[GW (G0W0@HSE06)] NiC2N2SeS in Cm: calculated band gap = 3.86 eV
[PBEsol] CuSr in R-3m, -1% uniaxial strain along [0001]: calculated band gap = 0.00 eV
[WC] CuY2Mg in P4mm: calculated band gap = 0.00 eV
[r2SCAN+rVV10] SrInFeF6 in P3m1: calculated band gap = 0.54 eV
[LDA] pyrite platinum pernitride, +1.6% biaxial strain in the (001) plane: calculated band gap = 1.21 eV
[optB88-vdW] NbTiSi in I4/mmm: calculated band gap = 0.00 eV
[HSE06] magnesium metavanadate in C2/m, -0.8% biaxial strain in the (001) plane (remark: doubtful: this method may have relaxed the cell to another structure than the given one): calculated band gap = 4.21 eV
[HSE12s] ordered Sc2In0.5Ga0.5C in P-6m2: calculated band gap = 0.00 eV
[TASK] TiGeO4 in I-4m2: calculated band gap = 3.18 eV
[LDA] CdZnHg2STe3 in Amm2, -2.4% biaxial strain in the (001) plane: calculated band gap = 0.00 eV
[PBEsol+SOC] TaLaSbO in P4/nmm: calculated band gap = 0.00 eV
[HSE06@PBE] KSrCO3F in P-6m2, -3% biaxial strain in the (0001) plane, other dimensions held: calculated band gap = 6.09 eV [experiment: unstrained KSrCO3F (P-6m2): optical gap 6.36 eV (single crystal, UV transmission cut-off wavelength)]
[DD-r2SCANH] TaNO in C2/m, -1.2% biaxial strain in the (100) plane: calculated band gap = 3.76 eV [experiment: unstrained TaNO (C2/m): band gap 2.03 eV (powder, optical)]
[vdW-DF-cx] Cd2AgZr in P4/mmm, on the lattice of ZrAgIn2: calculated band gap = 0.00 eV
[r2SCAN] ordered Hg0.4Zn0.6S0.4Se0.6 in R3m: calculated band gap = 0.34 eV
[r2SCAN] Ag3Ti in P63/mmc, -1% biaxial strain in the (0001) plane: calculated band gap = 0.00 eV